Calculated properties

DFT-PBEsol run on CaCsHF₂ in P4/mmm, #123, Sr-for-Cs substitution, 1 in every 8 substituted finished: substitution energy E_sub = 1.76 eV
DFT-HSE06 run on CoCuS₂ in R-3m, #166 (remark: doubtful: it includes the strain energy of another functional's geometry) finished: E_form = -0.48 eV per atom
DFT-PBEsol run on 2H-zinc sulfide, B-for-Zn substitution, 1 in every 18 substituted (remark: doubtful) finished: net spin magnetisation per cell = 0.248 Bohr magnetons, maximum atom-resolved spin moment = 0.027 Bohr magnetons
DFT-PBEsol run on Fe3AlGe, (10-11) film, about 8 Å thick (on the ordered crystal's own axes) finished: magnetic moment per atom = 0.96 μ_B/atom
PET-OMat-S (machine-learned potential) run on MnTaTi₄ in C2/m, #12, (010)-oriented surface, 4.4 Å thick film finished: specific surface energy = 1.77 J m-2
DFT-HSE06 run on YbPdBi in F-43m, (110) surface, 9.4 Å film (remark: doubtful: it includes the strain energy of another functional's geometry) finished: specific surface energy = 0.73 J m-2
DFT-PBEsol run on isoferroplatinum (Pt₃Fe) finished: magnetic moment per atom = 1.06 μ_B/atom [observed: Pt3Fe (disordered fcc, Fm-3m): saturation moment per atom = 1 μB (disordered by cold working, low temperature)]
DFT-PBEsol run on Hf2ZrRhAu2Al3 in Amm2, (010) surface, 11.6 Å film finished: specific surface energy = 2.08 J m-2
DFT-PBEsol run on PdYMg in Pnma, #62 finished: softest optical mode frequency at q = 0 (negative if unstable) = 73.10 cm-1
r²SCAN+rVV10 run on Ga₂Cu₃Y in P6₃/mmc, #194 finished: DOS near EF (about ±0.4 eV) = 0.398 states/eV per atom
DFT (LDA) run on GaInSTe in Pm, #6, neutral Ga antisite on the In site (next to 1 In and 3 S), 32-atom simulation cell, with respect to the elemental phases (remark: doubtful: it includes the strain energy of another functional's geometry) finished: defect formation enthalpy ΔHf = 0.00 eV
HISS run on FeCaOSe in P2₁, #4, neutral Se monovacancy, 32-site supercell finished: calculated widest gap in the density of states around EF = 2.287 eV, calculated energy gap between occupied and unoccupied states = 2.287 eV, net spin magnetisation per cell = 0.000 Bohr magnetons, maximum atom-resolved spin moment = 3.402 Bohr magnetons [observed: FeCaOSe (Pnma): optical gap = 1.83 eV (taking the gap as indirect, at room temperature, by optical absorption, on a single crystal)]
BLYP run on beta-zirconium monosilicide, (100)-oriented surface, 9.3 Å thick film (remark: doubtful: it includes the strain energy of another functional's geometry) finished: specific surface energy = 1.75 J m-2
DFT-PBEsol run on Sr2RuZnO6 in C2/m finished: DOS near EF (about ±0.4 eV) = 0.387 states/eV per atom, electron spin polarization in an energy window around EF = 65.02 %, maximum atom-resolved spin moment = 1.060 Bohr magnetons
GAM run on InCu3O2 in Cmce, (010) surface, 11.0 Å film (remark: doubtful: it includes the strain energy of another functional's geometry) finished: specific surface energy = 0.11 J m-2
PBEsol+DMFT run on MnLiCsTe₂ in I-4m2, #119, Cu-for-Mn substitution, 1 in every 5 substituted (remark: not the ground state) finished: maximum PM-phase persistent d-shell moment = 4.761 Bohr magnetons, max. instantaneous d moment = 4.788 Bohr magnetons
DFT-r2SCAN run on PtNb₈ in I4/mmm, #139, (110)-oriented surface, 13.7 Å thick film finished: average nearest-neighbor distance ⟨dNN⟩ = 2.785 Å, film thickness measured between the outermost atomic centers = 11.37 Å, shortest nearest-neighbor distance = 2.753 Å
r²SCAN+D3(BJ) run on CuSe₂Cl in P2₁/c, #14, atomically thin sheet, thickness of 3 layers finished: electron effective mass m* = 1.01 m0
DFT-PBEsol run on Co₆CrMn₂Ge₃ in C2/m, #12 finished: E_form = -0.17 eV per atom
LDA+U run on Mo₃WS₆Te₂ in P3m1, #156 finished: calculated energy gap between occupied and unoccupied states = 0.177 eV
r²SCAN+SOC run on IrGe₂ in C2/m, #12, neutral Ge monovacancy (site 3 of 3), 36-site supercell finished: DOS near EF (about ±0.4 eV) = 0.383 states/eV per atom
DFT-PBEsol run on Cu₂LaMgSi₂ in C2/m, #12, neutral La monovacancy, 24-atom simulation cell, with respect to the elemental phases (remark: doubtful: it relaxed to a cell whose proportions differ from the given one's by over 8%) finished: defect formation enthalpy ΔHf = 4.69 eV
DFT-r2SCAN run on Sn₃In₂Ni₆Sb in Pmm2, #25 finished: unit cell dimension a = 4.323 Å, unit cell dimension b = 5.235 Å, length of lattice vector c = 9.043 Å, mass density = 8.599 g/cm3, average nearest-neighbor distance ⟨dNN⟩ = 2.606 Å, average distance from In to its 6 nearest neighbors = 2.643 Å
DFT-r2SCAN run on cobalt digermanide in C2/m, #12, (100)-oriented surface, 10.8 Å thick film finished: DOS near EF (about ±0.2 eV) = 0.489 states/eV per atom
r²SCAN+D3(BJ) run on LuLiSTe in P3m1, #156, I-for-Te substitution, 1 in every 9 substituted (remark: doubtful: the moment doesn't fit the electron count, so bands are partly filled on this k-mesh) finished: calculated widest gap in the density of states around EF = 2.106 eV, calculated energy gap between occupied and unoccupied states = 0.000 eV
DFT-PBEsol run on CuCoIrSi in F-43m, #216, Pd-for-Cu substitution, 1 in every 8 substituted finished: DOS near EF (about ±0.4 eV) = 0.791 states/eV per atom
vdW-DF run on TaLaN₂O in Pbcm, #57, (010)-oriented surface, 8.4 Å thick film finished: calculated minimum direct band gap = 1.952 eV [observed: bulk TaLaN2O (alloy, Imma): band gap = 2.0 eV (optical measurement)]
DFT (LDA) run on vanadium(III) oxyfluoride in Pnma, #62 (remark: doubtful: it includes the strain energy of another functional's geometry) finished: E_form = -2.78 eV per atom
r²SCAN+SOC run on Ga₂AuLa in R-3m, #166, In-for-Ga substitution, 1 in every 16 substituted (remark: doubtful: it includes the strain energy of another functional's geometry) finished: substitution energy E_sub = 0.36 eV
DFT-HSE06 run on W₂Ta₅CN₆ in P3m1, #156, O-for-N substitution (site 3 of 6), 4.17% O doping finished: DOS near EF (about ±0.4 eV) = 0.234 states/eV per atom
DFT-PBEsol run on Al₂InAs₃ in Pmn2₁, #31 finished: softest optical mode frequency at q = 0 (negative if unstable) = 45.57 cm-1
DFT-r2SCAN run on cesium tin fluoride in Pnma, #62, (010)-oriented surface, 6.8 Å thick film finished: ionization potential (IP) = 4.63 eV